Computed values

Crystal, Symmetry, System, Theory, Remark, Result, experiment
ordered PbHf0.5Ti0.5O3, R3m, -, MS2, doubtful: it includes the strain energy of another functional's geometry, formation energy -2.43 eV/atom, -
Fe3Co, Cmmm, +1.6% uniaxial strain along [100], WC, -, magnetic moment 2.18 μB/atom, unstrained Fe3Co (phase not stated): saturation moment per atom = 2.5 μB (approximate peak value of Fe-Co alloys near this composition)
hcp vanadium, P63/mmc, -, GGA-PBE, -, calculated band gap 0.00 eV, "V (phase not stated): band gap = 0 eV (metallic, no gap)"
Al3BiAsSb, P3m1, -, DFT-LDA, -, shear modulus (Hill average) 31.96 GPa; Young's modulus (Hill average) 80.74 GPa; elastic constant C11 104.0 GPa; elastic constant C12 36.17 GPa; elastic constant C13 29.16 GPa; elastic constant C33 114.3 GPa, -
Hf2S3O, P21, +1.2% biaxial strain in the (001) plane, HSE06@PBE, -, calculated band gap 2.26 eV, -
sodium indate, R-3m, -, PET-OMat-S (machine-learned potential), doubtful: the cell is unstable against strain in DFT, elastic constant C11 139.5 GPa; elastic constant C12 47.66 GPa; elastic constant C13 32.57 GPa; elastic constant C33 230.5 GPa; elastic constant C44 -10.22 GPa, -
CaMgPBr, R3m, -, GLLB-SC, -, calculated smallest direct gap 3.963 eV, -
D022 titanium trialuminide, I4/mmm, -, GGA-PBEsol, -, lattice constant a 3.821 Å; lattice constant c 8.552 Å; density 3.427 g/cm³; mean distance to the nearest neighbour 2.702 Å; shortest distance from Al to its first shell of neighbours 2.702 Å; longest distance from Al to its first shell of neighbours 2.867 Å, "a = 3.844, c = 8.596 Å (D0_22), density = 3.4 g/cm³"
ordered Cs0.5Rb0.5, P4/mmm, -1.2% biaxial strain in the (001) plane, GGA-PBE, without LO-TO splitting, highest zone-center phonon 44 cm-1, -
ordered AlAs0.5Sb0.5, P4/mmm, at 1 GPa, r²SCAN, doubtful, mean Fermi velocity 6.125 10⁵ m/s, -
LuPd3, Pm-3m, -, DFT-LDA, -, mean Fermi velocity 3.949 10⁵ m/s, -
ordered Ge0.75Sn0.25, P-4m2, +2% biaxial strain in the (100) plane, GGA-PBE, -, lattice constant c 6.123 Å; density 5.047 g/cm³; mean distance to the nearest neighbour 2.586 Å; shortest distance from Ge to its first shell of neighbours 2.547 Å; longest distance from Ge to its first shell of neighbours 2.691 Å; strain normal to the (100) plane -0.970 %, -
CrVO4-type PVO4, -, spins ferromagnetic, rSCAN, -, magnetic moment 0.33 μB/atom, -
InAlO3, R32, -, GGA-PBEsol, -, electron effective mass 0.25 m_e, -
Ti2MoGeSi5, Cm, -, GGA-PBEsol, -, calculated band gap 0.00 eV, -
Sr2TiSnO6, I4/m, -, DFT-LDA, -, calculated band gap 3.05 eV, -
ordered Sn0.5Ge0.5S, Pmn21, -, DFT-LDA, -, formation energy -0.58 eV/atom, -
ordered RuGe0.5Si0.5, P21, +0.5% biaxial strain in the (001) plane, GGA-PBEsol, -, longest distance from Ge to its first shell of neighbours 2.992 Å; strain normal to the (001) plane -0.564 %, -
ordered Hg0.5Zn0.5S, P63mc, +1.5% uniaxial strain along [1-100], Stillinger-Weber (force field), -, volume 22.4 Å³/atom, -
Tl3AsS3, R3m, -, GGA-PBEsol, -, electron effective mass 0.31 m_e, -
AgCu2Al, Fm-3m, -, GGA-PBEsol, -, density of states within about 0.2 eV of the Fermi level 0.263 states/eV per atom; mean Fermi velocity 12.54 10⁵ m/s; shear modulus (Hill average) 25.04 GPa; Young's modulus (Hill average) 70.82 GPa; elastic constant C11 139.3 GPa; elastic constant C12 136.9 GPa, -
ordered Ge0.75Si0.25O2, C2/m, -, PBE+D3(BJ), -, hole mass (harmonic mean over directions) 1.279 m_e, -
ilmenite-type lithium tantalate, -, -, revPBE, -, formation energy -2.52 eV/atom, "LiTaO3 (rhombohedral, R3c): formation enthalpy = -1416 kJ/mol (powder, 298 K, oxide melt solution calorimetry with thermochemical cycle)"
TeMoO6, P4/mmm, -, GGA-PBE, "doubtful: the average over energy may be far from the value at the Fermi level itself, and can even change the other way", density of states within about 0.2 eV of the Fermi level 0.125 states/eV per atom, -